First-principles data

Task: estimate the DD-RSH-CAM result for CuAlSiSe<sub>4</sub> (I-4, tetragonal).
Answer: computed band gap by DD-RSH-CAM 2.68 eV

Q: What does DD-RSH-CAM give for barium bismuth aluminum oxide (Ba<sub>3</sub>BiAlO<sub>3</sub>) (P2<sub>1</sub>/m, monoclinic)?
A: The computed band gap by DD-RSH-CAM is 1.81 eV.

Task: estimate the DD-RSH-CAM result for stannous iodide (P-3m1, trigonal).
Answer: computed band gap by DD-RSH-CAM 2.44 eV
Experiment gives SnI2 (C2/m) a band gap of 2.4 eV.

Task: estimate the DD-RSH-CAM result for CdInIO<sub>6</sub> (P321, trigonal).
Answer: computed band gap by DD-RSH-CAM 4.56 eV

Q: What does DD-RSH-CAM give for Be<sub>7</sub>Te<sub>5</sub>Se<sub>2</sub> (C2, monoclinic)?
A: The computed band gap by DD-RSH-CAM is 3.05 eV.

Task: estimate the DD-RSH-CAM result for lead hafnium oxide (Pb<sub>2</sub>HfO<sub>6</sub>) (P4<sub>2</sub>/mnm, tetragonal).
Answer: computed band gap by DD-RSH-CAM 3.27 eV

Q: What does DD-RSH-CAM give for cesium lutetium oxide (CsLuO<sub>2</sub>) (P2<sub>1</sub>/m, monoclinic)?
A: The computed band gap by DD-RSH-CAM is 4.63 eV.

Task: estimate the DD-RSH-CAM result for InAlSiSe4 (I222).
Answer: computed band gap by DD-RSH-CAM 3.37 eV

Task: estimate the DD-RSH-CAM result for lithium bismuthate (C2/m, monoclinic).
Answer: computed band gap by DD-RSH-CAM 3.81 eV
Measurements on LiBiO3 (Pccn) find a band gap of 1.63 eV.

Q: What does DD-RSH-CAM give for delafossite copper scandium oxide (R-3m, rhombohedral)?
A: The computed band gap by DD-RSH-CAM is 4.66 eV.
In the lab, it shows an optical gap of 3.88 eV (3-layer polytype, powder, UV-vis absorption spectra).

Task: estimate the DD-RSH-CAM result for TlBi<sub>4</sub>O<sub>4</sub>Cl<sub>7</sub> (C222<sub>1</sub>, orthorhombic).
Answer: computed band gap by DD-RSH-CAM 3.58 eV